Simulation summary

ordered CsCl0.5Br0.5 (P4/mmm), biaxially strained by -3% in the (001) plane / PBEsol / electron effective mass: 0.45 m₀
Bi2Sb4Te9, sheet, +2% biaxial strain in its plane / PBE / EA: 4.70 eV
GeSi4C5 (I-4m2), on the lattice of PbSi4C5 / r2SCAN0 / calculated direct band gap: 3.437 eV
Mn2CsP2 (I4/mmm) / PBEsol / density of states within about 0.2 eV of the Fermi energy: 0.675 states/eV per atom / spin polarization around the Fermi energy: -68.61 % / largest local magnetic moment (spin contribution): 1.801 μ_B [expt.: ordered moment = 2.94 μB (for Mn, at 3.5 K, by neutron diffraction, on a powder)]
cubic perovskite RuBaO3 / PBE / ρ: 7.189 g cm⁻³ / average distance from each atom to its closest neighbor: 2.190 Å / lattice parameter a: 4.044 Å / Ba-site bond length averaged over the 12 nearest neighbours: 2.860 Å [expt.: a = 4.006 Å (powder X-ray diffraction)]
beta-FeB (Pnma), collinear AFM, moments changing sign from one (010) plane to the next / PW91 / density of states within about 0.2 eV of the Fermi energy: 0.844 states/eV per atom / largest local magnetic moment (spin contribution): 1.062 μ_B [expt.: FeB (Pnma): ordered moment = 1.1 μB (for Fe, 4 K, magnetisation)]
MnKSiO4 (P1) / PBE+U / calculated k-mesh bandgap (can be wider than the actual bandgap, values under 0.1 eV given as 0): 1.09 eV
3C-SiC (F-43m) / AM05 / calculated direct band gap: 4.448 eV [expt.: smallest direct gap = 6.0 eV (cubic, 300 K)]